monoclinic Cd6S3Se2Te (space group Cm, no. 8), under biaxial strain of -0.5% in the (001) plane by DFT-r2SCAN → calculated energy band gap 0.9 eV
tetragonal F2HIn (space group P4/mmm, no. 123), under biaxial strain of -0.8% in the (001) plane by DFT-PBEsol → directional harmonic mean hole mass ⟨1/mh*⟩⁻¹ 0.565 m0, strain energy 1.727 meV/atom, average in-plane stress (tensile positive) -2.064 GPa
NiCu3 (space group R-3m) by DFT (LDA) → V/N 11 Å³/atom
fluorite-type silicon(IV) oxide by DFT-PBE → relative total energy (C2/c phase taken as zero) 1280 meV/atom
hexagonal GaInO6Y2 (space group P-6m2, no. 187), at the lattice parameters of Bi2InGaO6 by DFT-PBE → avg. NN distance rNN 2.143 Å, Y-site bond length averaged over the 6 nearest neighbours 2.376 Å
Si7C (space group P3m1) by DFT-r2SCAN → ΔEf 0.2 eV per atom
orthorhombic MgO3Zn2 (space group Cmc21, no. 36), [010] axis strained uniaxially by -3% by PBEsol+D3(BJ) → effective mass of electrons 0.23 m0
trigonal AlInP2 (space group P3m1, no. 156), under biaxial strain of -0.5% in the (0001) plane by DFT-PBE → ε⊥ (normal to the (0001) plane) 0.252 %
Cd3HgTe4 (space group Cm) by DFT-PBEsol → V/N 34 Å³/atom
Ag2GeO3 (space group Cmc21) by revTPSS (remark: doubtful: it includes the strain energy of another functional's geometry) → ΔEf -0.8 eV per atom
tetragonal Eu2LiSn7 (space group P-4m2, no. 115) by PBE+U → magnetic moment per atom 0.0 Bohr magnetons per atom
Ruddlesden-Popper O4Sr2Zr by HSE06@PBE → calculated energy band gap 5.1 eV
trigonal Ge2Si (space group P3m1, no. 156) by DFT-PBEsol (remark: without LO-TO splitting) → highest Γ-point phonon frequency 402 cm⁻¹
orthorhombic zirconium titanate (space group Cmmm, no. 65), +1.6% (100) biaxial strain, out-of-plane dimension fixed by DFT-PBEsol (remark: without LO-TO splitting) → highest Γ-point phonon frequency 751 cm⁻¹ [observed: unstrained ZrTiO4 (zirconium titanate, Zr/Ti disordered, Pbcn): highest zone-centre phonon 790 cm⁻¹ (powder, Raman spectroscopy)]
orthorhombic C2Si (space group Imm2, no. 44) by DFT-PBE → calculated lowest direct bandgap 1.714 eV
tetragonal Ag3In4 (space group I4/mmm, no. 139) by DFT-PBEsol → D(E) averaged from about 0.2 eV below to about 0.2 eV above EF 0.331 states/eV per atom